First-principles data

crystal  symmetry  case  expt.  method  remark  cell volume per atom [Å3/atom]
O<sub>4</sub>Ru  C2/c, monoclinic  at 1.5 GPa  -  r2SCAN+D3(BJ)-ATM+SOC  -  14
FNa<sub>3</sub>Te  Pm-3m, cubic  +1.2% uniaxial strain along [111]  -  PBEsol  -  20
Mg3Zn3S2Te2Se2  Cm  -  -  PBEsol+U  -  25
Cu2Sb-type AlGeMn  P4/nmm, tetragonal  at 15 GPa  AlGeMn (P4/nmm) at ambient pressure: volume = 15.15 Å³/atom (diffraction)  PET-OMat-S (machine-learned potential)  -  13
Ca<sub>3</sub>O<sub>4</sub>V  Cmmm, orthorhombic  -  -  PBEsol  not the ground state  12
IrNbPb  F-43m, cubic  -  -  r2SCAN+SOC  -  21
NbRh  P2/m  at 6 GPa  NbRh (P4/mmm) at ambient pressure: volume = 15.38 Å³/atom (diffraction)  HSE06  -  15
Cu<sub>5</sub>La  F-43m, cubic  -  -  SOGGA  -  15